Calculated properties

| Formula | Symmetry | Case | experiment | Functional | Remark | Result |
|---|---|---|---|---|---|---|
| ScMn3Ni8 | P3m1 | molybdenum on the manganese site (Mo_{Mn}) (next to 3 Mn, 12 Ni and 1 Sc), on 1 of 9 sublattice sites | - | DFT-PBEsol | doubtful | cell length a 4.669 angstrom; lattice parameter c 7.621 angstrom; average bond length at the dopant site (16 nearest neighbors) 2.746 angstrom; relative change in volume per atom -0.005 % |
| diniobium pentoxide (Nb2O5) | P-1 | - | - | DFT (r2SCAN) | - | cell length a 3.825 angstrom; lattice parameter b 3.981 angstrom; lattice parameter c 6.726 angstrom |
| ordered Sn0.25Ge0.5625Si0.1875 | P1 | gallium on the germanium site (Ga_{Ge}) (site 7 of 9), on 1 of 18 sublattice sites | - | DFT (r2SCAN) | - | cell length a 4.073 angstrom; lattice parameter b 7.205 angstrom; lattice parameter c 14.22 angstrom; average bond length at the dopant site (4 nearest neighbors) 2.514 angstrom; relative change in volume per atom -0.117 % |
| Si2CGe | Pmm2 | boron on the silicon site (B_{Si}) (site 6 of 6), on 1 of 24 sublattice sites | - | DFT (r2SCAN) | - | cell length a 3.447 angstrom; lattice parameter b 3.435 angstrom; lattice parameter c 14.97 angstrom; average bond length at the dopant site (4 nearest neighbors) 2.039 angstrom; relative change in volume per atom -2.052 % |
| Bi3S4 | R-3m | - | - | r2SCAN+D3(BJ) | - | cell length a 4.186 angstrom; lattice parameter c 36.20 angstrom; D_calc 6.848 g cm⁻³; average nearest-neighbour interatomic distance 2.781 angstrom; mean interlayer spacing ⟨d⟩ 12.07 angstrom |
| In3Ga5Sb8 | P-4m2 | - | - | DFT (r2SCAN) | - | cell length a 8.884 angstrom; lattice parameter c 6.303 angstrom |
| CoAsTe | P213 | Se substituting for As, 1 in 16 | - | DFT (r2SCAN) | - | cell length a 5.994 angstrom; average bond length at the dopant site (4 nearest neighbors) 2.486 angstrom; relative change in volume per atom 0.267 % |
| SnSSe | - | antimony on the sulfur site (Sb_{S}) in a sheet, on 1 of 12 sublattice sites | - | hybrid DFT (HSE06) | - | cell length a 3.758 angstrom; lattice parameter b 6.490 angstrom; out-of-plane distance between the outermost atoms 3.606 angstrom; average bond length at the dopant site (3 nearest neighbors) 2.964 angstrom; ΔA_atom/A_atom 0.668 % |
| KBa3Nb4O12 | P4/mmm | nitrogen on the oxygen site (N_{O}) (site 3 of 3), on 1 of 24 sublattice sites | - | DFT (r2SCAN) | - | cell length a 5.768 angstrom; lattice parameter c 8.149 angstrom; average bond length at the dopant site (2 nearest neighbors) 1.970 angstrom; relative change in volume per atom 0.133 % |
| Zn3GaAl12 | P4/mmm | - | - | DFT (r2SCAN) | - | cell length a 3.974 angstrom; lattice parameter c 15.93 angstrom |
| Ir5In2Sn5 | I4mm | - | - | DFT (r2SCAN) | - | cell length a 8.594 angstrom; lattice parameter c 6.470 angstrom |
| BaRuIrO6 | P312 | - | - | DFT (r2SCAN) | - | cell length a 5.317 angstrom; lattice parameter c 5.523 angstrom; D_calc 6.467 g cm⁻³; average nearest-neighbour interatomic distance 2.023 angstrom; average distance between Ba and its 6 nearest neighbours 2.689 angstrom |
| PbCdSnSe3 | C2 | - | - | hybrid DFT (HSE06) | - | cell length a 4.193 angstrom; lattice parameter b 6.046 angstrom; lattice parameter c 12.61 angstrom; D_calc 7.013 g cm⁻³; average nearest-neighbour interatomic distance 2.879 angstrom; average distance between Cd and its 6 nearest neighbours 2.903 angstrom |
| Ta2Nb4As3P3 | P1 | - | - | DFT (r2SCAN) | - | cell length a 3.384 angstrom; lattice parameter b 3.396 angstrom; lattice parameter c 17.59 angstrom |
| SmRu2Si2 | I4/mmm | - | a = 4.171, c = 9.66 Å (diffraction) | DFT-PBEsol | - | cell length a 4.157 angstrom; lattice parameter c 9.723 angstrom; D_calc 8.077 g cm⁻³; average nearest-neighbour interatomic distance 2.530 angstrom; minimum atomic pair distance r_min 2.364 angstrom |
| Li2MgBr4 | Cmmm | gold on the magnesium site (Au_{Mg}), on 1 of 8 sublattice sites | - | hybrid DFT (HSE06) | - | cell length a 7.865 angstrom; lattice parameter b 10.96 angstrom; lattice parameter c 3.896 angstrom; average bond length at the dopant site (6 nearest neighbors) 2.752 angstrom; relative change in volume per atom 0.562 % |